DFT results

According to HSE06, ordered Mg6ZnIn1.5Ga0.5 (P-6, no. 174) (+2% biaxial strain in the (10-10) plane) has a D(E) averaged from about 0.4 eV below to about 0.4 eV above E_F of 0.347 states/eV per atom, an energy relative to the unstrained structure of 4.511 meV atom⁻¹ and a mean in-plane stress (negative in compression) of 1.467 GPa.
At the HSE06 level, Mn2Pd3Au3 (Pmmm) shows a volume per atom of 16.1 Å³/atom.
At the HSE06 level, Y2TaN3O (Immm) shows an electron effective mass m* of 0.26 m0.
At the PBEsol level, Bi6O8S (R-3, no. 148) shows a volume per atom of 17.4 Å³/atom.
At the HSE06 level, CuY (Cmcm, no. 63) shows a D(E) averaged from about 0.2 eV below to about 0.2 eV above E_F of 0.627 states/eV per atom, a Fermi velocity averaged over the Fermi surface of 3.821 10⁵ m/s, a Hill-averaged shear modulus G_H of 22.12 GPa, an E_Hill of 59.59 GPa, a Poisson's ratio from the Hill-averaged bulk and shear moduli of 0.347 and a longitudinal wave speed c_L in a polycrystal of 4.056 km s⁻¹. Experiment gives CuY (Pm-3m) a Poisson's ratio of 0.3 (from measured elastic constants).
According to HSE06, ordered GaTe0.5Se0.5 (Ima2, no. 46) (+3% biaxial strain in the (001) plane) has a theoretical bandgap of 0.68 eV. In experiments on GaTe0.5Se0.5 (alloy, monoclinic, C2/m), the band gap is 1.8 eV (nanostructure, photoluminescence).
According to r2SCAN, Nb2WTaSi4Sb4 (I4mm, no. 107) has a D(E) averaged from about 0.4 eV below to about 0.4 eV above E_F of 0.267 states/eV per atom, a Hill-averaged shear modulus G_H of 102.0 GPa, an E_Hill of 248.5 GPa, an elastic constant C11 of 307.0 GPa, an elastic constant C12 of 45.29 GPa and an elastic constant C13 of 86.55 GPa.
At the rev-vdW-DF2 level, Ge6PbSe8 (R-3, no. 148) shows a volume per atom of 25.9 Å³/atom.
According to GAM, ordered HgS0.2Te0.8 (Imm2, no. 44) (+2% biaxial strain in the (010) plane) has a volume per atom of 38.0 Å³/atom.
At the WC level, Pt3SeS5 (R3, no. 146) shows a theoretical minimum direct band gap of 0.706 eV.
At the r2SCAN level, ordered Mg0.25Hg0.25Zn0.5Te (Amm2, no. 38) (-2% biaxial strain in the (010) plane) shows a volume per atom of 30.8 Å³/atom.
According to PET-OMAD-S (machine-learned potential), AlZnMg6 (P4/mmm, no. 123) has an elastic constant C44 of 25.47 GPa, a Poisson's ratio from the Hill-averaged bulk and shear moduli of 0.278, a longitudinal wave speed c_L in a polycrystal of 5.241 km s⁻¹, an isotropic aggregate V_S of 2.908 km s⁻¹ and a θ_D from the mean sound velocity of 354.5 K.
According to PBEsol, NbVSr2O6 (C2/m, no. 12) (spins ferromagnetic) has a volume per atom of 12.0 Å³/atom.
At the BEEF-vdW level, PbFe6Si (R-3m, no. 166) shows a D(E) averaged from about 0.2 eV below to about 0.2 eV above E_F of 0.815 states/eV per atom, a spin polarization near the Fermi level of -20.86 % and a largest atomic spin magnetic moment of 2.469 Bohr magnetons.
According to PBEsol, Al5PtRu5Nb (I-4m2, no. 119) has a compression modulus of 228 GPa.
At the SCAN+rVV10 level, Ga5N2As3 (R3m) shows a theoretical bandgap of 0.00 eV.